DFT results

zinc-blende CuCl in F-43m, No. 216, uniaxial [001] strain of -2% | RPBE | volume 21.4 Å³/atom; vs experimental value: unstrained CuCl (F-43m): volume = 19.90 Å³/atom (diffraction)
Gd2RuGa3 in P63/mmc | PBE+U | net magnetic moment 2.42 μB/atom
W6PtAl in Pm-3, +1% biaxial strain in the (001) plane | EAM (force field) | energy relative to the unstrained cell 5.864 meV/atom | mean in-plane stress, positive in tension 5.578 GPa
Al2NiCo in Pm, No. 6 | GGA-PBE | formation energy -0.62 eV/atom
MoWTe4 in P-3m1, No. 164 | rev-vdW-DF2 | lattice constant a 3.535 Å | lattice constant c 28.18 Å | density 8.607 g/cm³ | mean distance to the nearest neighbour 2.734 Å | shortest distance from W to its first shell of neighbours 2.737 Å | longest distance from W to its first shell of neighbours 2.737 Å
Ag3Zn in P6_3/mmc, No. 194 | GGA-PBEsol | density of states within about 0.2 eV of the Fermi level 0.241 states/eV per atom
HfGe2SnO8 in P-4m2, No. 115 | MACE-MPA-0 (machine-learned potential) (remark: without LO-TO splitting) | highest zone-center phonon frequency 741 cm-1
Cu10HfSr in P6/mmm, No. 191, under biaxial strain of +1.5% in the (10-10) plane | SevenNet-l3i5 (machine-learned potential) | volume 15.0 Å³/atom
WPbLi2O6 in P4/m, No. 83, fixed Li2TiWO6 cell | GGA-PBEsol | mean distance to the nearest neighbour 1.949 Å | mean distance from the Pb site to its 6 nearest neighbours 2.039 Å
V2SnNiO8 in C2/m, No. 12 | DFT-LDA (remark: doubtful: it includes the strain energy of another functional's geometry) | formation energy -2.12 eV/atom
AlGa2P3 in P3m1, on the lattice of AlGa2As3 | r2SCAN meta-GGA | bulk modulus 52 GPa
La4As3 in I-43d | vdW-DF-cx | density of states within about 0.4 eV of the Fermi level 0.811 states/eV per atom